First-principles data

1. trigonal CdZnSe$_{2}$ [P3m1]: PBEsol C$_{13}$ 38.36 GPa, C$_{33}$ 105.3 GPa, C$_{44}$ 16.95 GPa, ν$_{H}$ 0.343, isotropic aggregate V$_{P}$ 3.864 km/s, isotropic aggregate V$_{S}$ 1.890 km/s
2. CdI2-type PtSe$_{2}$: optB88-vdW (remark: doubtful: it relaxed to a cell whose proportions differ from the given one's by over 8%) C$_{13}$ 27.05 GPa, C$_{33}$ 24.76 GPa, C$_{44}$ 20.98 GPa [observed: PtSe2 (layered, P-3m1): C33 31.8 GPa (film, low-frequency Raman and coherent phonon spectroscopy)]
3. rhombohedral ZnMgSe$_{2}$ [R3m]: PBEsol C$_{13}$ 35.57 GPa, C$_{33}$ 98.14 GPa, C$_{44}$ 15.36 GPa, ν$_{H}$ 0.340, isotropic aggregate V$_{P}$ 4.387 km/s, isotropic aggregate V$_{S}$ 2.159 km/s
4. tetragonal CaSrTe$_{2}$ [P4/mmm]: rVV10 C$_{13}$ 12.07 GPa, C$_{33}$ 85.63 GPa, C$_{44}$ 16.31 GPa, ν$_{H}$ 0.242, isotropic aggregate V$_{P}$ 3.861 km/s, isotropic aggregate V$_{S}$ 2.251 km/s
5. PbSnO3 [P4mm], on the lattice of PbTiO3: rev-vdW-DF2 C$_{13}$ 171.4 GPa, C$_{33}$ 180.5 GPa, C$_{44}$ 77.08 GPa, ν$_{H}$ 0.343, isotropic aggregate V$_{P}$ 5.389 km/s, isotropic aggregate V$_{S}$ 2.632 km/s
6. trigonal WTaC [P3m1]: r²SCAN C$_{13}$ 194.5 GPa, C$_{33}$ 554.0 GPa, C$_{44}$ 161.5 GPa, ν$_{H}$ 0.258, isotropic aggregate V$_{P}$ 5.774 km/s, isotropic aggregate V$_{S}$ 3.297 km/s
7. D022 HfAl3 [I4/mmm]: PBE C$_{13}$ 50.58 GPa, C$_{33}$ 207.6 GPa, C$_{44}$ 89.08 GPa, ν$_{H}$ 0.190, isotropic aggregate V$_{P}$ 5.923 km/s, isotropic aggregate V$_{S}$ 3.663 km/s
8. YInN2 [R-3m]: PBEsol C$_{13}$ 94.23 GPa, C$_{33}$ 300.6 GPa, C$_{44}$ 69.63 GPa, ν$_{H}$ 0.286, isotropic aggregate V$_{P}$ 6.318 km/s, isotropic aggregate V$_{S}$ 3.460 km/s
9. GeSe2 [P-3m1]: optB88-vdW C$_{13}$ 23.28 GPa, C$_{33}$ 22.65 GPa, C$_{44}$ 8.52 GPa, ν$_{H}$ 0.300
10. HgTe [P3221]: PBEsol C$_{13}$ 26.52 GPa, C$_{33}$ 57.16 GPa, C$_{44}$ 18.73 GPa, ν$_{H}$ 0.296, isotropic aggregate V$_{P}$ 2.405 km/s, isotropic aggregate V$_{S}$ 1.294 km/s [observed: HgTe (F-43m): Poisson's ratio 0.344 (isotropic average of measured elastic constants), longitudinal speed of sound 2.76 km/s (298 K)]
11. rhombohedral Al$_{2}$AsSb [R3m]: PBE C$_{13}$ 28.00 GPa, C$_{33}$ 114.3 GPa, C$_{44}$ 29.39 GPa
12. trigonal ZnCdBeS$_{3}$ [P3m1]: PBE C$_{13}$ 42.31 GPa, C$_{33}$ 147.5 GPa, C$_{44}$ 24.71 GPa, ν$_{H}$ 0.316, isotropic aggregate V$_{P}$ 5.150 km/s, isotropic aggregate V$_{S}$ 2.674 km/s